{"formula": "orthorhombic F3 P1 S1", "sg": "Pmn2₁", "xc": "r2SCAN+D3(BJ)", "E_form [eV per atom]": -2.12}
{"formula": "tetragonal Nb6 W1", "sg": "I4/mmm", "xc": "r2SCAN meta-GGA", "remark": "doubtful", "electronic density of states near the Fermi level (within about 0.2 eV) [states/eV per atom]": 1.252}
{"formula": "hexagonal Fe1 Ga1 U1", "sg": "P6̄2m", "xc": "DFT-LDA", "electronic density of states near the Fermi level (within about 0.2 eV) [states/eV per atom]": 1.709, "maximum spin magnetic moment on a single atom [μ_B]": 0.000}
{"formula": "rhombohedral Hg3 Se3 Te4 Zn4", "sg": "R3m", "xc": "r2SCAN meta-GGA", "ρ [g/cc]": 6.616, "nearest-neighbor distance averaged over all atoms [Å]": 2.617, "unit-cell parameter a [Å]": 4.318, "c [Å]": 75.11, "average distance from the Zn site to its 4 nearest neighbors [Å]": 2.596}
{"formula": "rhombohedral Ag1 Co3 Nb2", "sg": "R3̄m", "xc": "MACE-MPA-0 (machine-learned potential)", "atomic volume [Å^3/atom]": 14.1}
{"formula": "orthorhombic ordered Ta₀.₅Nb₀.₅W₃", "sg": "Cmmm", "xc": "DFT (PBEsol)", "atomic volume [Å^3/atom]": 16.1}
{"formula": "tetragonal Bi1 In2 Li1 Se2", "sg": "I4̄m2", "xc": "DFT (PBEsol)", "atomic volume [Å^3/atom]": 29.4}
{"formula": "Zr2SnTiTe8", "sg": "C2/m", "case": "+3% biaxial strain in the (001) plane", "xc": "HSE06+D3(BJ)", "computed VBM–CBM gap [eV]": 0.00}
{"formula": "cubic Cu1 Hf1", "sg": "Pm3̄m", "xc": "r2SCAN meta-GGA", "atomic volume [Å^3/atom]": 16.6}
{"formula": "orthorhombic Ag1 F2", "sg": "Immm", "case": "ε_biax = +3% in the (010) plane", "xc": "MS-B86bl", "electronic density of states near the Fermi level (within about 0.2 eV) [states/eV per atom]": 0.477, "⟨v_F⟩ [10⁵ m/s]": 2.454}
{"formula": "tetragonal Bi1 Ni1 Pd6", "sg": "P4/mmm", "case": "under uniaxial strain of -2% in the [001] direction", "xc": "HSE06 hybrid DFT", "electronic density of states near the Fermi level (within about 0.2 eV) [states/eV per atom]": 0.402, "DOS spin polarization near E_F [%]": -22.64, "maximum spin magnetic moment on a single atom [μ_B]": 1.526}
{"formula": "BaRhIrSn2", "sg": "P4/nmm", "xc": "r2SCAN meta-GGA", "remark": "doubtful: the k-mesh, or the interpolation on it, may be too coarse", "electronic density of states near the Fermi level (within about 0.2 eV) [states/eV per atom]": 0.617}
{"formula": "orthorhombic Co1 Cu3 Ni1", "sg": "Imm2", "case": "pressure: 5 GPa", "xc": "DFT (PBEsol)", "magnetic moment per atom [Bohr magnetons per atom]": 0.37}
{"formula": "orthorhombic C₆H₆", "sg": "Pbca", "case": "ε_biax = +0.75% in the (010) plane", "xc": "r2SCAN+D3(BJ)", "computed minimum direct band gap [eV]": 4.729, "observed": "unstrained C6H6 (Pbca): band gap = 7.6 eV (lower end of the quoted range of measured gaps)"}
{"formula": "VRu3", "sg": "Pm-3m", "xc": "PET-OMat-S (machine-learned potential)", "softest optical mode frequency at q = 0 (negative if unstable) [cm-1]": 129.7}
{"formula": "Zr2GeP3", "sg": "P-4m2", "xc": "rSCAN", "remark": "doubtful: it includes the strain energy of another functional's geometry", "E_form [eV per atom]": -0.99}
{"formula": "tetragonal O8 Sn1 Ti2 Zr1", "sg": "P422", "xc": "CHGNet 0.3.0 (machine-learned potential)", "remark": "without LO-TO splitting", "highest phonon wavenumber at q = 0 (without LO–TO splitting) [cm-1]": 702}
{"formula": "CaGa2", "sg": "R-3m", "xc": "MN15-L", "computed VBM–CBM gap [eV]": 0.00}
{"formula": "monoclinic Cu2 Mn1 S1 Se3 Si1", "sg": "Cm", "xc": "PBEsol+U+SOC", "maximum spin magnetic moment on a single atom [μ_B]": 4.537, "maximum absolute local orbital moment [μ_B]": 0.002}
{"formula": "Ag6HgGa", "sg": "P4/mmm", "xc": "vdW-DF3-opt2", "E_form [eV per atom]": 0.00}
{"formula": "Sr2NiTeO6", "sg": "I4/m", "xc": "r2SCAN+rVV10", "remark": "not the ground state", "maximum spin magnetic moment on a single atom [μ_B]": 1.696}
{"formula": "Ca3CuN2O", "sg": "P4/mmm", "case": "+3% uniaxial strain along [001], other dimensions held", "xc": "DFT-LDA", "electronic density of states near the Fermi level (within about 0.2 eV) [states/eV per atom]": 0.504, "strain energy E_s [meV/atom]": 9.736, "uniaxial stress σ (positive in tension) [GPa]": 6.887}
{"formula": "Ti3Te", "sg": "Pm-3n", "case": "+1% uniaxial strain along [001]", "xc": "r2SCAN meta-GGA", "electronic density of states near the Fermi level (within about 0.2 eV) [states/eV per atom]": 1.435, "strain energy E_s [meV/atom]": 1.012, "uniaxial stress σ (positive in tension) [GPa]": 1.721}
{"formula": "monoclinic Nb1 O6 Sr2 Zr1", "sg": "C2/m", "xc": "HSE06 hybrid DFT", "atomic volume [Å^3/atom]": 13.4}
{"formula": "cubic ordered Ba₀.₂₅Ca₀.₇₅O", "sg": "Pm3̄m", "xc": "HSE06 hybrid DFT", "computed VBM–CBM gap [eV]": 3.86}
{"formula": "monoclinic Pb1 Se6 Sn5", "sg": "C2/m", "xc": "DFT (PBEsol)", "E_form [eV per atom]": -0.46}
{"formula": "tetragonal Ba3 S4 Sn1", "sg": "P4/mmm", "xc": "PET-OMat-S (machine-learned potential)", "E_form [eV per atom]": -1.64}
{"formula": "Zn2HfSiO6", "sg": "R3", "xc": "HSE06 hybrid DFT", "remark": "doubtful: two programs disagree under PBEsol", "compression modulus [GPa]": 228}
{"formula": "cubic Ir1 Rh7", "sg": "Fm3̄m", "xc": "PET-MAD-S 1.6 (machine-learned potential)", "E_form [eV per atom]": 0.00}
{"formula": "cubic Pd1 Pt3 Sn8", "sg": "Pm3̄m", "xc": "r2SCAN meta-GGA", "spectral reflectance at 589 nm [%]": 62.71, "k at 589 nm": 3.943, "k at 193 nm": 2.361}
{"formula": "trigonal Se10 Sn3 V2", "sg": "P3̄m1", "case": "pressure: 2 GPa", "xc": "rVV10", "atomic volume [Å^3/atom]": 23.5}
{"formula": "1T-VTe₂", "case": "magnetic moments reversed on every other (0001) plane", "xc": "rev-vdW-DF2", "unit-cell parameter a [Å]": 3.615, "c [Å]": 6.570, "ρ [g/cc]": 6.835, "nearest-neighbor distance averaged over all atoms [Å]": 2.695, "observed": "VTe2 (CdI2 type, P-3m1): a = 3.689, c = 6.405 Å"}